DFT results

At the DD-r2SCANH level, AgCl$_{3}$Sn (P1) shows a calculated smallest direct gap of 5.145 eV. At the r2SCAN+D3(BJ) level, As$_{8}$Te$_{3}$ (R-3m) ((0001) plane strained biaxially by -4.5%) shows a cell volume per atom of 24 Å³/atom. At the PBEsol+U level, Na2CuF4 (P21/c) (+2.4% biaxial strain in the (010) plane) shows a maximum spin magnetic moment on a single atom of 0.784 μ_B. At the PBEsol level, MnCrF5 (C2/c) shows a cell volume per atom of 13 Å³/atom. As measured, MnCrF5 (C2/c) has a volume of 13.26 Å³/atom (diffraction). According to N12-SX, C$_{8}$H$_{6}$N$_{2}$O$_{2}$Se$_{4}$ (P-1) ((100) plane strained biaxially by +1.6%) has a calculated smallest direct gap of 1.381 eV. According to LDA, Sb$_{4}$Te$_{3}$ (R-3m) (sheared by +3.6% between the [11-20] and [0001] axes) has a calculated band-gap energy of 0.0 eV. At the PBEsol level, ordered GeSe$_{0.5}$Te$_{0.5}$ (Cm) shows a cell volume per atom of 24 Å³/atom. At the PBEsol level, Pb4CdS4Te (I4/m) (+1% uniaxial strain along [100], other dimensions held) (remark: doubtful) shows a harmonic mean of the directional hole effective masses of 0.404 mₑ. At the r2SCAN level, Ag$_{3}$Sn (Fm-3m) (fixed Pd$_{3}$Sn cell) shows a DOS within ~0.2 eV of E$_{F}$ of 0.193 states/eV per atom, an average v$_{F}$ of 13.75 10⁵ m/s, a C$_{11}$ of 200.6 GPa, a C$_{12}$ of 202.3 GPa and a C$_{44}$ of 96.85 GPa. At the PET-MAD-S 1.6 (machine-learned potential) level, ZnScAlSe2Te2 (C2) (remark: without LO-TO splitting) shows a highest-frequency Γ mode without LO–TO splitting of 337 cm⁻¹. At the PBEsol level, As$_{2}$CuMnY (I-4m2) (remark: not the ground state) shows a cell volume per atom of 17 Å³/atom. According to MACE-MPA-0 (machine-learned potential), GaNi$_{7}$ (I4/mmm) has a cell volume per atom of 11 Å³/atom. According to r2SCAN, AgCu$_{4}$Ir$_{3}$ (Cm) ((001) plane strained biaxially by +0.5%) has an a of 18.34 Å, a cell length b of 2.701 Å, a unit cell dimension c of 4.504 Å, a mass density of 14.42 g cm⁻³, an average nearest-neighbor distance of 2.603 Å and a d$_{min}$(Cu–first shell) of 2.596 Å. At the PBEsol level, Ag$_{4}$Mg$_{2}$Sr (I4/mmm) (+3% uniaxial strain parallel to [110]) shows an E$_{strain}$ of 4.130 meV per atom and a longitudinal stress in uniaxial tension (+) or compression (−) of 2.139 GPa. According to r2SCAN, AlNNb (P4/nmm) has a DOS within ~0.2 eV of E$_{F}$ of 0.367 states/eV per atom. At the HSE12 level, AgLaZn$_{2}$ (Fm-3m) shows a C$_{44}$ of 16.50 GPa, a polycrystalline Poisson's ratio ν (Hill average) of 0.371, a speed of sound (longitudinal, polycrystalline) of 3.415 km/s, a transverse sound velocity v$_{t}$ of the polycrystalline aggregate of 1.546 km/s and a θ$_{D}$^el of 187.6 K. According to rev-vdW-DF2, As$_{2}$F$_{6}$H$_{8}$Ti (P-3m1) (remark: doubtful) has a harmonic mean of the directional hole effective masses of 1.934 mₑ. According to r2SCAN+rVV10, BrCN (R3m) has a cell volume per atom of 21 Å³/atom. According to MS0, Cd$_{2}$Mg$_{4}$S$_{5}$Se (P3m1) (sheared by +4.5% between the [11-20] and [0001] axes) has a harmonic mean of the directional hole effective masses of 0.499 mₑ. According to PBEsol+DMFT, Al$_{3}$Co$_{2}$Pt (Cmmm) has a max. long-lived d moment (PM state) of 0.220 μ_B, a maximum equal-time d-shell moment of 1.343 μ_B and a quasiparticle mass enhancement of 1.411. According to PBEsol, TiCo4Pt (F-43m) (-0.5% biaxial strain in the (111) plane) has a cell volume per atom of 12 Å³/atom. According to HSE06, MoP$_{2}$ (C2/m) has a cell volume per atom of 14 Å³/atom. At the DSH level, AtK (Fm-3m) shows a calculated band-gap energy of 5.3 eV. According to BEEF-vdW, Cu$_{2}$GeSeTe$_{3}$Zn (Amm2) (ordered, space group Cm, 42% unlike pairs) (remark: doubtful: it includes the strain energy of another functional's geometry) has a formation energy of -0.2 eV/atom.